First-principles data

1. hcp Al in P63/mmc: PBE lattice constant a 2.841 Å, lattice constant c 4.765 Å, density 2.690 g/cm³, mean distance to the nearest neighbour 2.841 Å, mean distance from Al to its 12 nearest neighbours 2.867 Å; vs expt.: Al (cubic, Fm-3m): density = 2.7 g/cm³ (293 K)
2. chalcopyrite AgInSe2 in #122: PBEsol+D3(BJ)-ATM calculated band gap 0.00 eV; vs expt.: band gap = 1.24 eV (chalcopyrite, 300 K)
3. Ga2AlN2As in #156: PBE density of states within about 0.4 eV of the Fermi level 0.173 states/eV per atom
4. wurtzite ZnO: PBE formation energy -1.52 eV/atom; vs expt.: formation enthalpy = -348.28 kJ/mol (zincite, 298 K)
5. aluminum gallium telluride (Al3GaTe4) in #121: PET-OMAD-S (machine-learned potential) highest zone-centre vibration of the computed cell 298.9 cm⁻¹
6. Pb2SSe in P4/mmm, (110) surface, 6.0 Å film: PBE0@PBE calculated band gap 2.64 eV; vs expt.: bulk PbS0.5Se0.5 (alloy, Fm-3m): band gap = 0.33 eV (300 K)
7. Ge4Si3C in #160: GFN1-xTB (tight binding) density of states within about 0.4 eV of the Fermi level 0.110 states/eV per atom
8. zinc-blende GaSb in F-43m, (110) surface, 4.4 Å film: PBE calculated smallest direct gap 1.289 eV; vs expt.: bulk GaSb (zinc-blende, F-43m): band gap = 0.68 eV (direct)
9. calcium cadmium fluoride (CaCd3F8) in #221: PBE mean electronic relative permittivity 2.686, long-wavelength refractive index (mean over directions) 1.639, birefringence (extraordinary less ordinary index) 0.000
10. rubidium yttrium sulfide (RbYS2) in #166, (11-20)-oriented surface, 8.2 Å slab: HSE06@PBE electron affinity 1.58 eV
11. tin germanide (SnGe) in #164, (10-10)-oriented surface, 11.3-Å-thick slab passivated with hydrogen: optB86b-vdW (remark: doubtful) density of states within about 0.2 eV of the Fermi level 0.048 states/eV per atom
12. lithium gallium oxide (LiGaO2) in #123: HSE06@PBE calculated band gap 2.39 eV; vs expt.: LiGaO2 (Pna21): band gap = 5.2 eV